Experimentally, YB2 (P6/mmm) has a volume of 12.12 Å³/atom (diffraction). We ran GGA-PBEsol on AlB2-type yttrium diboride and found that its volume per atom is 12 Å^3/atom. We ran r²SCAN on Sc3BiSe4S2 [P21/m] and found that its volume per atom is 23 Å^3/atom.